First-principles data

Measurements on unstrained PdSe2 (Pbca) find a volume of 21.20 Å³/atom (diffraction). Calculations on 1T-palladium diselenide in P-3m1, trigonal (+1% uniaxial strain parallel to [1-100]) with DFT-r2SCAN yield a volume per atom of 20.5 Å^3/atom.

Calculations on Eu2PBr in R-3m (+2% uniaxial strain along [11-20]) with DFT-r2SCAN (remark: doubtful: the average over energy may be far from the value at the Fermi level itself, and can even change the other way) yield an average DOS within approximately ±0.2 eV of the Fermi level of 1.939 states/eV per atom.

Calculations on Hg3 Mg1 S4 in R3m, rhombohedral with DFT-r2SCAN yield a volume per atom of 25.2 Å^3/atom.

In the lab, unstrained Ne (solid, Fm-3m) shows a band gap of 21.4 eV (single crystal). With HSE06+D3, we obtain for neon in Im-3m, cubic (+3% biaxial strain parallel to (001), zero out-of-plane strain) a theoretical direct gap Eg,dir of 14.58 eV and a mean in-plane stress σ∥ (positive = tensile) of 0.231 GPa.

With DFT-PBEsol, we obtain for Mg4 Te5 Zn1 in R3m, rhombohedral (remark: without LO-TO splitting) an ω_max(Γ) of 284 cm⁻¹.

With DFT-HSE06, we obtain for O6 Pb2 Zr1 in P-3m1, trigonal a theoretical direct gap Eg,dir of 1.431 eV.

Calculations on In2 Rh2 Sn1 in P-3m1, trigonal with PBEsol+DMFT yield a largest long-lived d-shell local moment in the paramagnetic state of 0.048 Bohr magnetons, a largest unscreened (instantaneous) d-shell local moment of 1.134 Bohr magnetons and a quasiparticle mass enhancement 1/Z of 1.077.

Calculations on Mg4NiPtS8 in C2/m (-0.8% uniaxial strain along [100]) with DFT-r2SCAN yield a lattice parameter along the a axis of 12.58 Å, a unit-cell parameter b of 7.142 Å, a unit cell dimension c of 7.300 Å, a ρ of 3.730 g/cm3, an average nearest-neighbor distance of 2.370 Å and a shortest S nearest-neighbour distance of 2.295 Å.

Calculations on Mn1 S3 Se3 Sn2 in Cm, monoclinic ((001) in-plane biaxial strain of +0.5%) with r2SCAN+rVV10 yield a lattice parameter along the a axis of 13.68 Å, a unit-cell parameter b of 3.684 Å, a unit cell dimension c of 8.735 Å, a ρ of 4.910 g/cm3, an average nearest-neighbor distance of 2.522 Å and a shortest Se nearest-neighbour distance of 2.519 Å.

With PET-OMat-S (machine-learned potential), we obtain for Fe3 Mn1 N4 in P-43m, cubic an isotropic aggregate VP of 7.200 km/s, a shear sound speed (polycrystalline) of 2.873 km/s and a θD^el of 458.1 K.

With MACE-MPA-0 (machine-learned potential), we obtain for Co2 Fe5 in C2/m, monoclinic (remark: without LO-TO splitting) an ω_max(Γ) of 278 cm⁻¹.

When SbCl5 (P21/c) is measured, the volume is 27.27 Å³/atom (diffraction). Calculations on antimony(V) chloride in P21/c, monoclinic with rVV10 yield a volume per atom of 27.0 Å^3/atom.